Q: What does DFT-PBEsol give for orthorhombic uranium rhodium silicide URh₂Si₂ in Fmmm, #69 ((110)-plane biaxial strain: +0.75%)?
A: The mean atomic volume is 16 A^3/atom.
Experimentally, unstrained URh2Si2 (I4/mmm) has a volume of 16.08 Å³/atom (diffraction).

Task: estimate the r²SCAN+rVV10 result for Ca2TeCl2 in P-3m1 (remark: doubtful).
Answer: orientationally averaged effective hole mass (harmonic average) 0.638 m_0

Q: What does DFT (r2SCAN) give for monoclinic Fe-Pt-Ni compound FePt₂Ni₆ in C2/m, #12?
A: The magnetization M is 0.9 μB per atom.

Q: What does DFT (r2SCAN) give for monoclinic Mn-Au-Mg compound MnAu₃Mg in P2₁/m, #11?
A: The D(E) averaged from about 0.2 eV below to about 0.2 eV above EF is 0.350 states/eV per atom, the spin polarization near the Fermi level is -18.48 % and the largest local spin magnetic moment μ_spin is 4.292 μ_B.

Q: What does hybrid DFT (HSE06) give for rhombohedral thallium bismuth sulfide (TlBiS₂) in R3m, #160?
A: The calculated direct gap Eg,dir is 1.238 eV and the orientationally averaged effective hole mass (harmonic average) is 0.391 m_0.
In the lab, TlBiS2 (R-3m) shows a band gap of 0.4 eV.

Task: estimate the RPA@r²SCAN result for hexagonal aluminum cesium silver oxide Al₂CsAgO₄ in P6̄m2, #187.
Answer: E_f -2.1 eV per atom

Q: What does DFT (LDA) give for L12 CoPt₃ (↑↑↓↓ spin order)?
A: The magnetization M is 0.0 μB per atom.
As measured, Co0.25Pt0.75 (Pm-3m) has a saturation moment per atom of 0.7 μB.

Task: estimate the hybrid DFT (HSE06) result for orthorhombic Mg₈SeTe₇ in Pmm2, #25.
Answer: average electron effective mass 0.21 m_0